Calculated properties

Measurements on GeBi2Te4 (R-3m) find a volume of 29.61 Å³/atom (diffraction). According to PBEsol, GeBi2Te4 (I-4m2) has a volume of 32.4 Å³/atom. According to r2SCAN, ZrTiTa2Hf4Ge4 (Pmm2) has an energy of formation of -0.38 eV/atom. According to mTASK, CeSF (cerium fluorosulfide) (P4/nmm) has a density of states within about 0.2 eV of the Fermi level of 1.555 states/eV per atom, a spin polarisation near the Fermi level of 99.85 % and a largest spin moment on one atom of 0.957 μB. At the r²SCANh level, GaInB2As4 (Cm) (10 GPa) shows a theoretical smallest direct gap of 1.027 eV and a median energy of the optical transitions of 5.261 eV. At the BEEF-vdW level, Co6FeMn (Pmmm) (remark: doubtful: it includes the strain energy of another functional's geometry) shows an energy relative to the Cmmm order of -1.063 meV/atom. According to SevenNet-l3i5 (machine-learned potential), Pb2SnTiO6 (Fm-3m) (+2.25% biaxial strain in the (001) plane) has a volume of 13.7 Å³/atom. At the MVS level, CuCo3Nb2 (R-3m) (-2% biaxial strain parallel to (10-10)) shows a density of states within about 0.2 eV of the Fermi level of 1.266 states/eV per atom. At the vdW-DF-C09 level, Zr2S3Se (Cm) (remark: doubtful) shows an energy of formation of -1.54 eV/atom. At the PBEsol level, PbHfSc (P4/nmm) shows a theoretical band gap of 0.00 eV. Experimentally, BaBiO3 (C2/m) has a volume of 16.51 Å³/atom (diffraction). At the PET-OMat-S (machine-learned potential) level, monoclinic barium bismuth oxide (C2/m) shows a volume of 17.2 Å³/atom. According to r2SCAN, Ni3AgSb2Bi (Cm) (under uniaxial strain of +0.75% in the [001] direction) has a density of states within about 0.2 eV of the Fermi level of 0.416 states/eV per atom, an energy relative to the unstrained cell of 0.342 meV/atom and a uniaxial stress, positive in tension of 0.738 GPa. According to WC, Al4RuCr3 (P4/mmm) has a net moment of 1.06 μB/atom. Measurements on unstrained Ti3C2Si (P63/mmc) find a band gap of 0 eV (a metal, no gap). According to r2SCAN, Ti3C2Si (P63/mmc) (+3% biaxial strain in the (10-10) plane) has a theoretical band gap of 0.00 eV. At the LDA level, Ba5Se4Te (I4/m) shows an energy of formation of -2.14 eV/atom. According to LDA, C2CuN2Se2 (C2/m) has a theoretical band gap of 0.00 eV. At the r²SCAN+rVV10 level, C12H9NOS2 (P21/c) (at 1 GPa) shows a hole mass (harmonic mean over directions) of 1.590 m_e.